Computed values

According to r2SCAN+U, LiMnPd3O5 (F222) has an E_f of -1.21 eV atom⁻¹. At the DFT-r2SCAN level, YMgAg2 (No. 225) (spin-restricted) shows an E_f of -0.29 eV atom⁻¹. According to DFT-r2SCAN, Ag2TeI6 (Cc) has an E_f of -0.20 eV atom⁻¹. According to DFT-r2SCAN, ordered RbHg0.5Zn0.5F3 (No. 225) has an E_f of -2.50 eV atom⁻¹. According to r2SCAN+rVV10, Ta4NiSe (No. 129) (spin-restricted) has an E_f of -0.20 eV atom⁻¹. According to DFT-r2SCAN, NpPt2Ge2 (No. 64) has an E_f of -0.85 eV atom⁻¹. According to r2SCAN+U, BaV6O12 (No. 87) has an E_f of -2.64 eV atom⁻¹. As measured, PbI2 (P-3m1) has a formation enthalpy of -175.5 kJ/mol (standard enthalpy quoted from a thermochemical table). At the DFT-PBE level, PbI2 (P-62c) shows an E_f of -0.57 eV atom⁻¹. According to DFT-HSE06, β-rubidium oxalate has an E_f of -1.58 eV atom⁻¹. Measurements on NiO (Fm-3m) find a formation enthalpy of -1.25 eV/atom (298 K). According to r2SCAN+U, nickel(II) oxide (No. 164) has an E_f of -1.22 eV atom⁻¹. At the DFT-r2SCAN level, Li2ZnSiO4 (Pmn21) shows an E_f of -2.50 eV atom⁻¹. According to DFT-PBE, Pb3WO6 (No. 11) has an E_f of -1.60 eV atom⁻¹.